[r²SCAN+rVV10] cubic PtCu3 in Pm-3m, No. 221: formation energy = -0.15 eV per atom; vs experiment: formation enthalpy = -43.2 kJ/mol
[optB86b-vdW] half-Heusler MnNiSb: formation energy = -0.17 eV per atom
[B3LYP] beryllonite (sodium beryllium phosphate): formation energy = -2.69 eV per atom
[r2SCAN] Cu2ZnSiS4 in Pmn21: formation energy = -0.68 eV per atom
[r²SCAN0] monoclinic Li2ZrO3 in C2/c: formation energy = -3.01 eV per atom; vs experiment: formation enthalpy = -1762 kJ/mol (298 K, Kubaschewski's thermochemical tables)
[BLYP] Cr2GaC in P63/mmc: formation energy = -0.04 eV per atom
[revPBE] kesterite copper zinc germanium selenide: formation energy = -0.34 eV per atom
[r²SCAN, corrected for spin-orbit coupling] orthorhombic barium iodide: formation energy = -2.07 eV per atom; vs experiment: formation enthalpy = -602 kJ/mol (298 K)
[PBE] Ce6Si4S17 in P-1: formation energy = -1.44 eV per atom
[revPBE] ferrosilite (ferrous metasilicate) in Pbca, No. 61: formation energy = -1.89 eV per atom; vs experiment: formation enthalpy = -1194 kJ/mol (ferrosilite, 298 K)
[optB88-vdW] orthorhombic LuNi in Pnma, No. 62: formation energy = -0.56 eV per atom; vs experiment: formation enthalpy = -94.59 kJ/mol, or -0.4902 eV/atom (powder, high-temperature direct synthesis calorimetry)
[vdW-DF2] cubic rubidium hexabromostannate: formation energy = -1.24 eV per atom
[optB88-vdW] A15 V3Ge in Pm-3n, No. 223: formation energy = -0.31 eV per atom; vs experiment: formation enthalpy = -141.2 kJ/mol (cubic, 298 K)
[vdW-DF3-opt2] HoPO4 in I41/amd: formation energy = -3.22 eV per atom; vs experiment: formation enthalpy = -1972 kJ/mol (powder, 298.15 K, oxide-melt solution calorimetry)
[HSE06] Th3P4-type La3Se4: formation energy = -2.24 eV per atom; vs experiment: formation enthalpy = -1340 kJ/mol, or -1.984 eV/atom (298 K)
[PBE] B2 ScAg in Pm-3m: formation energy = -0.29 eV per atom; vs experiment: formation enthalpy = -52.5 kJ/mol
[r²SCAN+D3] ZrGeTe4 in Cmc21: formation energy = -0.60 eV per atom
[PBEsol] monoclinic zirconium tetrachloride in P2/c, No. 13: formation energy = -1.86 eV per atom; vs experiment: formation enthalpy = -230 kcal/mol (298 K)
[HSEsol] KCN in Pmmn: formation energy = -0.25 eV per atom; vs experiment: KCN (Fm-3m): formation enthalpy = -26.9 kcal/mol, or -0.389 eV/atom (298 K)
[BLYP] LiNiPO4 in Pnma: formation energy = -1.91 eV per atom
[r²SCAN+rVV10, corrected for spin-orbit coupling] γ-silver tungstate: formation energy = -1.39 eV per atom; vs experiment: Ag2WO4 (phase not stated): formation enthalpy = -221.2 kcal/mol, or -1.37 eV/atom (298 K)
[PBE+D3] monoclinic BiCdO2Cl in P21/m, No. 11: formation energy = -1.26 eV per atom
[optB88-vdW] Heusler Mn2VAl in Fm-3m, No. 225: formation energy = -0.33 eV per atom
[r2SCAN] rhombohedral tungsten hexachloride in R-3, No. 148: formation energy = -1.06 eV per atom; vs experiment: formation enthalpy = -602.5 kJ/mol (298 K)
[r²SCAN0] antifluorite magnesium germanide: formation energy = -0.38 eV per atom; vs experiment: formation enthalpy = -27.53 kcal/mol (298 K)
[BEEF-vdW] orthorhombic KV4O10 in Cmcm, No. 63: formation energy = -2.36 eV per atom
[r2SCAN] β-manganese monoboride: formation energy = -0.47 eV per atom; vs experiment: formation enthalpy = -75.3 kJ/mol (298 K)
[r²SCAN0] NaCl-type yttrium antimonide: formation energy = -1.52 eV per atom; vs experiment: formation enthalpy = -53 kcal/mol, or -1.15 eV/atom (NaCl type)
[PBE0] orthorhombic EuGa2Se4 in Fddd, No. 70: formation energy = -1.22 eV per atom
[vdW-DF-cx] orthorhombic terbium scandate in Pnma, No. 62: formation energy = -3.72 eV per atom
[r2SCAN] monoclinic Bi2Hg3S2Cl8 in C2/m, No. 12: formation energy = -0.89 eV per atom
[r2SCAN] α-bismuth niobate: formation energy = -2.30 eV per atom